Crystal	Space group	Functional	Remark	Highest Γ-point phonon frequency [1/cm]	observed
Nb4B3C2	#63	r2SCAN	without LO-TO splitting	776	-
UCl3·6H2O	#13	r²SCAN+rVV10	without LO-TO splitting	3608	-
Ag2SiTe3	Cc	r²SCAN+rVV10	without LO-TO splitting	373	-
MnCl2·H2O	#62	r²SCAN+U+rVV10	has imaginary modes; without LO-TO splitting	3663	-
ammonium aluminum carbonate hydroxide (NH4Al(CO3)(OH)2)	#62	r²SCAN+rVV10	without LO-TO splitting	3590	-
CuMg14AlO16	P4/mmm	r2SCAN	without LO-TO splitting	638	-
Nb12WO33	C2	r2SCAN	without LO-TO splitting	1008	highest zone-centre phonon = 992 cm⁻¹ (powder, Raman spectroscopy)
AgBaF5	#2	r2SCAN	without LO-TO splitting	590	-